Calculated properties

compound	space group	system	theory	remark	result	measured
triclinic Cu2FeF6	P-1	-	r2SCAN+U	-	energy of formation -2.0 eV per atom	-
Cr3CN2	Immm	-	r²SCAN	-	shear modulus 181 GPa; Young's modulus 442 GPa	-
rhombohedral TmScS3	R3c	-	G₀W₀@r2SCAN	4f levels left out	least direct gap by G0W0 from r2SCAN 3.72 eV; excess of the least direct gap over the band gap by G0W0 from r2SCAN 0.16 eV	-
In2VAsSe6	P1	-	r2SCAN+rVV10	-	energy of formation -0.6 eV per atom	-
tetragonal Ca3Ni4B4N3	I4/mmm	-	r²SCAN	-	density 4.69 g/cm³; energy above competing phases 16 meV/atom; cohesive energy 5.45 eV/atom; states at Fermi level 0.33 per eV per atom	-
Hf2TiN	Immm	-	r²SCAN	-	volume 16 Å³ per atom	-
monoclinic Ba2Fe2Zn2GeAs3	Pm	-	r²SCAN	-	density 6.08 g/cm³; energy above competing phases 93 meV/atom; cohesive energy 3.50 eV/atom; states at Fermi level 0.20 per eV per atom	-
triclinic Sr2Ni2CoFeN4	P-1	-	r²SCAN	-	net moment 0.0 μB per atom	-
orthorhombic LaMgGaTe4	I222	-	r²SCAN	-	electronic permittivity by r2SCAN 9.31	-
orthorhombic Ti3B	Cmcm	-	r²SCAN	-	volume 14 Å³ per atom	-
II-Ni4Nb2O9	-	-	r2SCAN+U	-	density 5.90 g/cm³; energy above competing phases 12 meV/atom	-
monoclinic BiInTe3(101)	P21/m	-	r2SCAN+rVV10	-	surface energy 0.1 J/m²	-
Y3Au2Ga9	Immm	-	r²SCAN	-	energy of formation -0.6 eV per atom	-
hexagonal Ti2Pb	P63/mmc	-	r²SCAN	-	largest atomic moment 1.03 μB; magnetisation 0.00 T; size of the spin polarisation at Fermi level 0.00 %; lead of parallel spins over the best other order -33 meV per magnetic atom	-
GeNb2MoO10	P-4	-	r2SCAN+rVV10	-	volume 13 Å³ per atom	-
orthorhombic InPaO4	P21212	-	r²SCAN	-	density 8.15 g/cm³; energy above competing phases 55 meV/atom; cohesive energy 6.32 eV/atom	-
PbSn7S8	R3	-	HSE06	-	calculated band gap 1.8 eV	-
tetragonal Ba2TiO4	I4/mmm	-	derived from G₀W₀@HSE06	-	widening of HSE06's gap by G0W0 0.69 eV	-
zincblende BP	F-43m	-	r²SCAN	-	energy of formation -0.5 eV per atom	formation enthalpy -115 kJ/mol (give or take 0.024, from β-rhombohedral boron and white phosphorus, at 298 K, by fluorine combustion calorimetry)
orthorhombic Ta2VO7	Cmmm	-	r2SCAN+U+rVV10	-	density 7.04 g/cm³; energy above competing phases 94 meV/atom	-
GaSi3N5	P63/m	-	r²SCAN	-	density 3.91 g/cm³; energy above competing phases 125 meV/atom; cohesive energy 5.55 eV/atom	-
triclinic Pb3ZrO5	P-1	-	r2SCAN+rVV10	-	energy of formation -2.1 eV per atom	-
cubic Pb7SnTe8	Fm-3m	-	r2SCAN+rVV10	-	net moment 0.0 μB per atom	-
Lu3Fe2Si3	Cmcm	-	r²SCAN	-	shear modulus 82.5 GPa; Young's modulus 195 GPa	-
hexagonal GeO2	-	-	r²SCAN	-	energy of formation -1.8 eV per atom	formation enthalpy -132.2 kcal/mol (hexagonal, 298 K)
hexagonal Ta7Si2N10	P63/mmc	-	r²SCAN	-	volume 11 Å³ per atom	-
cubic Lu3Ni3Bi4	I-43d	-	r²SCAN	-	density 11.65 g/cm³; energy above competing phases 107 meV/atom; cohesive energy 4.12 eV/atom; states at Fermi level 0.47 per eV per atom	-
monoclinic VBSeS3	C2/m	-	r2SCAN+rVV10	the magnetic order is undecided	largest atomic moment 1.15 μB; magnetisation 0.00 T; size of the spin polarisation at Fermi level 0.00 %; lead of parallel spins over the best other order -2 meV per magnetic atom	-
monoclinic Re4MnSi2	C2/c	no spin	r²SCAN	-	energy of formation -0.1 eV per atom	-
orthorhombic AgInS2	Pna21	-	r²SCAN	-	density 4.83 g/cm³; energy above competing phases -31 meV/atom; cohesive energy 3.37 eV/atom	AgInS2 (chalcopyrite, I-42d): density 5 g/cm³ (X-ray)
rhombohedral Ca5CdNiSe7	R3m	-	r²SCAN	-	gain of a spin spiral over the lowest collinear order 1.5 meV per magnetic atom; twist of the spin spiral 238 ° per nm; period of the spin spiral 15 Å; angle from collinear of the spiral's nearest spins that turn 83 °	-
triclinic FeSeCl7	P1	-	derived from the RPA on the spins' coupling (on r2SCAN+U's orbitals)	too small to rank the orders	lead of the best antiparallel order over parallel spins by the RPA 0.0 meV per magnetic atom	-